K11LiMn4O16 (I-42m): theory against experiment

Volume. Calculations give 16.66 Å³/atom with r2SCAN+U. Experiment gives 16.95 Å³/atom (diffraction).